Compound	Space group	System	Functional	Remark	Result	experiment
Mn4WTa5	P4/mmm, #123	-	r2SCAN+rVV10	-	atomic volume 14.6 Å³/atom	-
PbSnPd6In4	C2/m, #12	+0.5% biaxial strain in the (100) plane	r²SCAN	-	mean density of states in a window of roughly ±0.4 eV centred on E_F 0.299 states/eV per atom; strain energy per atom 0.417 meV/atom; mean in-plane stress σ_∥ (positive = tensile) 0.717 GPa	-
WNb	Amm2, #38	+1.6% uniaxial strain along [001]	MACE-MPA-0 (machine-learned potential)	-	strain energy per atom 2.527 meV/atom; axial stress under uniaxial loading (tensile positive) 3.029 GPa	-
Ga2V6C	I4/mmm, #139	-	PBEsol	-	atomic volume 12.6 Å³/atom	-
Ga5Ru2Ba	Immm, #71	-	r²SCAN	doubtful	theoretical density 6.809 g/cm³	-
Ni4Fe3	R3, #146	-	EAM (force field)	-	atomic volume 11.2 Å³/atom	-
Ni6CoMn	Pmm2, #25	+1.5% uniaxial strain along [001]	LDA	-	theoretical band gap E_g 0.00 eV	-
Si3Bi4	P-43m	-	PET-OMat-S (machine-learned potential)	-	atomic volume 32.4 Å³/atom	-
InGa3As2Bi2	Pmm2, #25	on the lattice of InGa3As2Sb2	r²SCAN	-	average distance from each atom to its closest neighbor 2.548 Å; ⟨d⟩ from the Bi site to its 4 NNs 2.694 Å	-
PbAgSeF	P4/nmm, #129	-	PBEsol	-	ΔE_f -1.01 eV per atom	-
SnO2	Fd-3m, #227	-2.4% uniaxial strain along [110]	PBEsol	-	strain energy per atom 4.098 meV/atom; axial stress under uniaxial loading (tensile positive) -3.552 GPa	-
V2Co2O7	C2/c, #15	-	PBEsol	-	magnetic moment per atom 0.55 Bohr magnetons per atom	-
InGa5P4Sb2	Pmm2, #25	-	TM	-	m_h* (harmonic average over directions) 0.140 m_e	-
Na2SiSe3	Cmc2_1, #36	-1% biaxial strain in the (001) plane	PET-OMat-S+D3(BJ) (machine-learned potential)	-	strain energy per atom 1.157 meV/atom; mean in-plane stress σ_∥ (positive = tensile) -0.698 GPa	-
Zn3Ni2CoIr3Y6	Imm2, #44	-1.5% uniaxial strain along [001]	PBEsol	-	mean density of states in a window of roughly ±0.4 eV centred on E_F 0.678 states/eV per atom; strain energy per atom 1.586 meV/atom; axial stress under uniaxial loading (tensile positive) -1.733 GPa	-
Co4N	Pm-3m, #221	-	SCAN	-	mean density of states in a window of roughly ±0.2 eV centred on E_F 0.986 states/eV per atom; spin polarization ratio near the Fermi energy -79.14 %; largest single-site spin moment (m_max) 2.051 Bohr magnetons	Co4N (Pm-3m): ordered moment = 1.43 μB (film, for Co, 300 K, XMCD)
SnPbMgTe3	P3m1, #156	-3% uniaxial strain along [0001]	HSE06	-	theoretical band gap E_g 0.51 eV	-
Sn2Co3Nb2	R3m, #160	-	PET-OMat-S (machine-learned potential)	without LO-TO splitting	ω_max(Γ) 222 cm-1	-
HgMg5S4Se2	P3m1, #156	-4.5% biaxial strain in the (11-20) plane, other dimensions held	LDA	-	m_h* (harmonic average over directions) 0.476 m_e	-
YOI	R-3m, #166	-1.2% biaxial strain in the (0001) plane	LDA	-	CBM effective mass 1.27 m_e	-
Ag2Cu3In5	P3m1	-	PBEsol	-	ΔE_f 0.14 eV per atom	-
Ga3N2As	R32, #155	-	r2SCAN+rVV10	-	atomic volume 20.4 Å³/atom	-
WNiSe4	P2/c, #13	-1.5% uniaxial strain along [100]	PBEsol	-	atomic volume 18.4 Å³/atom	-
GaOs6Mn	P-6m2, #187	-	WC	-	mean density of states in a window of roughly ±0.2 eV centred on E_F 1.052 states/eV per atom	-
Pd2Pt7	P-62m, #189	-	PET-OMat-S (machine-learned potential)	-	bulk modulus K 218 GPa	-
GaIrTcTa	P4_2/mmc, #131	-	HSE06	-	theoretical band gap E_g 0.00 eV	-
Sn3O4	P2_1/c, #14	-	MS0	doubtful: it includes the strain energy of another functional's geometry	ΔE_f -1.55 eV per atom	-
InFeF6	R-3m, #166	-	HSE06	not the ground state	largest single-site spin moment (m_max) 4.239 Bohr magnetons	-
GaNiInF6	P312, #149	-	r²SCAN	-	ΔE_f -2.43 eV per atom	-
Zr3Hf2TiGe2P	Amm2	Amm2 order with 67% unlike pairs	MACE-MPA-0 (machine-learned potential)	-	atomic volume 18.5 Å³/atom	-
Sc4ZrCd5	P4/mmm	-	r²SCAN	-	bulk modulus K 78 GPa	-
Co4InSn2Sb	I4/mmm	on the lattice of Ag4InSn2Sb	PBEsol	-	average distance from each atom to its closest neighbor 2.702 Å; ⟨d⟩ from the Co site to its 6 NNs 2.844 Å	-